- lead cadmium telluride Pb₄CdTe₅ (I4/mmm), ε_biax = -2% in the (001) plane: PET-OMAD-S (machine-learned potential) atomic volume 31.0 Å3/atom
- hafnium bismuth antimonide HfBi₂Sb (Cmc2₁): DFT (PBEsol) formation energy per atom -0.19 eV atom⁻¹
- nickel silver selenide Ni₄AgSe₈ (F4̄3m): HLE17 D(E) averaged from about 0.4 eV below to about 0.4 eV above EF 0.630 states/eV per atom
- Sc₅Sb₄S (I4/m): PET-OMat-S (machine-learned potential) isotropic shear modulus μ (Hill approximation) 37.40 GPa, aggregate Young's modulus Y (VRH) 94.91 GPa, elastic stiffness constant C11 143.9 GPa, elastic stiffness constant C12 41.86 GPa, elastic stiffness constant C13 22.45 GPa, elastic stiffness constant C33 154.7 GPa
- intermetallic MoPd₇ (I4/mmm): MEAM (force field) (remark: without LO-TO splitting) highest-frequency Γ mode without LO–TO splitting 229 cm-1
- intermetallic Nb₅Ag₃ (Cmm2): DFT (PBEsol) D(E) averaged from about 0.2 eV below to about 0.2 eV above EF 0.791 states/eV per atom
- La₄GeSi₃ (Pmm2), ε_biax = -1.5% in the (001) plane: r²SCAN+SOC D(E) averaged from about 0.2 eV below to about 0.2 eV above EF 0.840 states/eV per atom
- wolframite-type WMgO₄ (P2/c), ε_biax = -0.5% in the (001) plane: SevenNet-0 (machine-learned potential) strain energy per atom 0.373 meV per atom, average in-plane stress (tensile positive) -1.038 GPa
- Cu3Au-type Ir₃V, pressure: 2 GPa: hybrid DFT (HSE06) Debye temperature from elastic constants 497.2 K
- intermetallic Fe₃RhPt₂ (P3m1): DFT (PBEsol) net magnetic moment μ 1.38 μB/atom
- AsS (C2/c), at 4.5 GPa: rev-vdW-DF2 longest As–X distance (X = first-shell neighbor) 2.283 Å, relative change in volume ΔV/V0 -16.24 %
- GaBN₂ (P4̄m2), uniaxial strain ε = +2% along [110]: DFT (LDA) (remark: doubtful: the result may have an error that comes from the set-up or the analysis) harmonic mean of the directional hole effective masses 0.552 mₑ
- aluminum yttrium nitride Al₉Y₃N₂ (P3̄m1): SevenNet-l3i5 (machine-learned potential) elastic stiffness constant C44 30.27 GPa, Poisson's ratio (Hill) 0.278, longitudinal acoustic velocity (polycrystalline average) 4.819 km s⁻¹, polycrystalline transverse sound velocity 2.671 km s⁻¹, Debye temperature from elastic constants 335.0 K
- intermetallic Ir₅Al (P4/mmm): DFT (PBEsol) (remark: doubtful: the cell is unstable against strain in DFT) elastic stiffness constant C11 234.1 GPa, elastic stiffness constant C12 395.1 GPa, elastic stiffness constant C13 234.9 GPa, elastic stiffness constant C33 489.3 GPa, elastic stiffness constant C44 119.6 GPa
- intermetallic Sc₄ZrZn₅ (P4/mmm): hybrid DFT (HSE06) D(E) averaged from about 0.2 eV below to about 0.2 eV above EF 0.537 states/eV per atom, isotropic shear modulus μ (Hill approximation) 52.45 GPa, aggregate Young's modulus Y (VRH) 130.2 GPa, elastic stiffness constant C11 120.2 GPa, elastic stiffness constant C12 69.33 GPa, elastic stiffness constant C13 62.94 GPa
- intermetallic Ir₂NiCu₂Al₅ (Cm), ε_biax = +1.5% in the (010) plane: DFT (r2SCAN) D(E) averaged from about 0.2 eV below to about 0.2 eV above EF 0.365 states/eV per atom, strain energy per atom 4.868 meV per atom, average in-plane stress (tensile positive) 3.550 GPa
- C14H18Br2I2N2 (P-1): DFT (PBEsol) atomic volume 13.0 Å3/atom; vs lab value: volume = 12.17 Å³/atom (120 K, diffraction)
- intermetallic SrMnIn₃ (Pm3̄m), uniaxial strain ε = +2% along [001]: DFT (LDA) largest single-site spin moment (m_max) 2.032 μ_B, strain energy per atom 4.783 meV per atom, σ_uniaxial (tensile > 0) 2.995 GPa
- AuLiH₂S₂ (Pm): optB86b-vdW atomic volume 16.1 Å3/atom
- tin lead silicide Sn₅Pb₄Si (Cm): hybrid DFT (HSE06) D(E) averaged from about 0.2 eV below to about 0.2 eV above EF 0.099 states/eV per atom
- intermetallic RhNi₇ (Fm3̄m), ε_biax = -1.6% in the (001) plane: v2-sregTM net magnetic moment μ 0.70 μB/atom
- Sc₃GeN (Pm3̄m), pressure: 6 GPa: HSE12 computed band gap Eg 0.00 eV
- Sr₂Pd₄As₃Pb (P4̄m2), under biaxial strain of -2.25% in the (110) plane, other dimensions fixed: DFT (PBEsol) D(E) averaged from about 0.2 eV below to about 0.2 eV above EF 0.532 states/eV per atom, average in-plane stress (tensile positive) -5.388 GPa
- NbPSe (P4/nmm): PET-OMat-S (machine-learned potential) isotropic shear modulus μ (Hill approximation) 35.18 GPa, aggregate Young's modulus Y (VRH) 87.29 GPa, elastic stiffness constant C11 155.2 GPa, elastic stiffness constant C12 55.70 GPa, elastic stiffness constant C13 22.61 GPa, elastic stiffness constant C33 60.37 GPa
- chromium hafnium fluoride CrHfF₆ (I4/mmm), alternating spin-up and spin-down (101) planes: DFT (PBEsol) net magnetic moment μ 0.00 μB/atom
- sodium beryllium lead phosphide Na₂BePbP₂ (P3m1): N12 (remark: doubtful) low-frequency dielectric constant 15.5
- manganese chromium tin oxide MnCr₂SnO₆ (R3): rigid-ion Morse (force field) (remark: without LO-TO splitting) highest-frequency Γ mode without LO–TO splitting 788 cm-1
- HfTa₂S₄Te₂ (P3m1): DFT (LDA) D(E) averaged from about 0.2 eV below to about 0.2 eV above EF 0.904 states/eV per atom
- CrFe5In2 (I4/mmm): DFT (r2SCAN) (remark: doubtful) D(E) averaged from about 0.2 eV below to about 0.2 eV above EF 0.657 states/eV per atom, spin polarization around the Fermi energy -39.82 %, elastic stiffness constant C11 105.4 GPa, elastic stiffness constant C12 -91.73 GPa, elastic stiffness constant C13 -30.73 GPa, elastic stiffness constant C33 62.60 GPa
- copper aluminum gallium oxide Cu₂AlGaO₄ (P6̄m2): r²SCAN+D3(BJ)-ATM atomic volume 10.3 Å3/atom
- C₄Cl₃CoO₄Pb (R3), cell parameters taken from C₄Cl₃CoO₄Ge: rev-vdW-DF2 computed band gap Eg 1.60 eV
- magnesium zinc telluride MgZn₅Te₆ (P3m1): SevenNet-0 (machine-learned potential) formation energy per atom -0.56 eV atom⁻¹